{"formula": "scheelite-type hafnium germanate", "xc": "HSE06", "mean atomic volume [A^3/atom]": 10.3, "experimental value": "volume = 10.34 Å³/atom (diffraction)"}
{"formula": "orthorhombic europic fluoride", "xc": "rev-vdW-DF2", "mean atomic volume [A^3/atom]": 12.9, "experimental value": "volume = 12.74 Å³/atom (diffraction)"}
{"formula": "chalcanthite (CuSO4·5H2O)", "xc": "r2SCANh", "mean atomic volume [A^3/atom]": 8.5, "experimental value": "volume = 8.72 Å³/atom (diffraction)"}
{"formula": "dipotassium tetracyanozincate", "sg": "Fd-3m, cubic", "xc": "B3LYP", "mean atomic volume [A^3/atom]": 23.4, "experimental value": "volume = 22.41 Å³/atom (diffraction)"}
{"formula": "SSeZr", "sg": "P3m1, trigonal", "xc": "PBE0", "mean atomic volume [A^3/atom]": 27.1}
{"formula": "YAB (YAl3(BO3)4)", "sg": "R32", "xc": "r2SCAN+D3", "mean atomic volume [A^3/atom]": 8.9, "experimental value": "volume = 9.02 Å³/atom (diffraction)"}
{"formula": "Ba(IO3)2·H2O", "sg": "C2/c", "case": "on the r2SCAN structure", "xc": "AFQMC", "remark": "in a supercell of 24 atoms, carried to the infinite crystal by the RPA", "mean atomic volume [A^3/atom]": 14.8, "experimental value": "volume = 14.91 Å³/atom (diffraction)"}
{"formula": "cesium lutetium selenide (CsLu7Se11)", "sg": "Cmce, orthorhombic", "xc": "PBEsol", "mean atomic volume [A^3/atom]": 27.8, "experimental value": "volume = 28.19 Å³/atom (293 K, diffraction)"}
{"formula": "orthorhombic perovskite sodium trifluoromanganate", "xc": "r²SCAN", "mean atomic volume [A^3/atom]": 12.6, "experimental value": "volume = 12.76 Å³/atom (diffraction)"}
{"formula": "nickel tantalate", "sg": "P4_2/mnm, tetragonal", "xc": "RPBE", "mean atomic volume [A^3/atom]": 11.9, "experimental value": "volume = 11.33 Å³/atom (diffraction)"}
{"formula": "O5S2Sm2Ti2", "sg": "I4/mmm, tetragonal", "xc": "r2SCANh", "mean atomic volume [A^3/atom]": 15.2, "experimental value": "volume = 15.22 Å³/atom (diffraction)"}
{"formula": "alpha-potassium lutetium double tungstate", "xc": "optB88-vdW", "mean atomic volume [A^3/atom]": 13.0, "experimental value": "volume = 12.85 Å³/atom (293 K, diffraction)"}
{"formula": "filled skutterudite CeFe4P12", "sg": "Im-3, cubic", "xc": "LDA", "mean atomic volume [A^3/atom]": 13.2}
{"formula": "vacancy-ordered double perovskite cesium hexabromotellurate(IV)", "sg": "Fm-3m, cubic", "xc": "revTPSS", "mean atomic volume [A^3/atom]": 38.8, "experimental value": "volume = 35.71 Å³/atom (diffraction)"}
{"formula": "Cs2O12TeW3", "sg": "P6_3, hexagonal", "xc": "rVV10", "mean atomic volume [A^3/atom]": 16.4, "experimental value": "volume = 16.03 Å³/atom (296 K, diffraction)"}
{"formula": "Co2B", "sg": "I4/mcm", "xc": "optB88-vdW", "mean atomic volume [A^3/atom]": 8.7, "experimental value": "volume = 8.85 Å³/atom (diffraction)"}